DFT results

h-MgO, from an initial WZ structure; SevenNet-l3i5 (machine-learned potential); energy relative to the P63/mmc phase: 0.00 meV/atom
monoclinic InScY2N4 in P2/m, -1.6% equibiaxial strain in (001); PBEsol; lattice parameter a: 5.652 Å; b: 3.291 Å; cell length c: 5.851 Å; mass per unit volume: 6.391 g cm⁻³; ⟨dNN⟩: 2.310 Å; smallest first-neighbour distance of nitrogen: 2.283 Å
Cd5ZnS6 in P3m1, -1% biaxial strain in the (0001) plane; PBEsol; calculated energy gap: 1.11 eV
rock salt CsI, -1.5% equibiaxial strain in (001); PBEsol; electron effective mass m*: 0.33 m0 [experiment: unstrained CsI (CsCl type, Pm-3m): electron mass 0.42 m_e (band mass, not polaron mass)]
NaLaZr2O6 in Amm2; PBEsol; ΔEf: -3.26 eV per atom
monoclinic Zn2CdMgO4 in Pm; PBEsol (remark: doubtful: it includes the strain energy of another functional's geometry); ΔEf: -1.39 eV per atom
trigonal AlB5N6 in P3m1, uniaxially strained by +2% along [1-100]; PBE+D3; calculated energy gap: 3.37 eV
rhombohedral IrNiCa3O6 in R-3c; PBE+U; lattice parameter a: 9.221 Å; cell length c: 11.07 Å
trigonal Cu5Co9 in P3m1, -1.6% equibiaxial strain in (0001); PET-OMat-S (machine-learned potential); mean atomic volume: 10.9 Å³ per atom
MnCrGe2 in Fm-3m; LDA; ΔEf: 0.09 eV per atom
Sb3InSe2Te4, sheet, +1.5% uniaxial strain in its plane, at right angles to a shortest lattice vector; PBE; lateral strain ε_lat (in-plane): -0.298 %
rhombohedral TiBaO3; PBEsol (remark: without LO-TO splitting); ω_max(Γ): 519 cm-1 [experiment: highest zone-centre phonon 522 cm⁻¹ (single crystal, Raman scattering)]
NbPO5 in Cc; optB88-vdW (remark: doubtful: the cell's symmetry or starting geometry may have kept it from a lower structure); harmonic mean of the directional hole effective masses: 1.695 m0
zinc blende AgBr; LDA; calculated Eg (direct): 0.996 eV [experiment: AgBr (phase not stated): smallest direct gap 4.44 eV (4.2 K, exciton peak plus binding energy, optical absorption)]
W2Mo2S7Se in Cm, +0.5% uniaxial strain along [001]; GFN1-xTB (tight binding); calculated Eg (direct): 1.781 eV
kesterite SnZnCu2Se4 in I-4, +1.5% equibiaxial strain in (001); PBEsol; out-of-plane strain normal to (001): -1.924 %
tetragonal SnTiSr2O6 in P4/m, -2.25% equibiaxial strain in (110); RPBE; electron effective mass m*: 0.48 m0
tetragonal VAu4O4 in I-42m; PBEsol; ΔEf: -0.74 eV per atom
trigonal Al10WTa in P312, uniaxially strained by +2.4% along [11-20]; PBE; calculated energy gap: 0.00 eV
diamond (C); HSE06; calculated energy gap: 5.32 eV [experiment: band gap 5.5 eV (diamond)]
Mo2Se3Te in P3m1, -1% biaxial strain in the (0001) plane; PBE+D3(BJ); lattice parameter a: 3.298 Å; cell length c: 13.02 Å; mass per unit volume: 7.535 g cm⁻³; ⟨dNN⟩: 2.556 Å; smallest first-neighbour distance of molybdenum: 2.521 Å; distance from molybdenum to the furthest atom in its first coordination sphere: 2.700 Å
trigonal ordered ZnS0.5Te0.5 in P3m1, -2.25% biaxial strain parallel to (11-20), zero out-of-plane strain; LDA; calculated Eg (direct): 0.169 eV
ilmenite NaSbO3 in R-3, -0.5% biaxial strain in the (0001) plane; LDA; strain-induced change in total energy: 0.609 meV/atom; average in-plane stress (tensile positive): -1.503 GPa
rock salt AlP; GFN1-xTB (tight binding); Debye temperature derived from elastic moduli: 486.0 K [experiment: AlP (F-43m): Debye temperature 687 K (300 K)]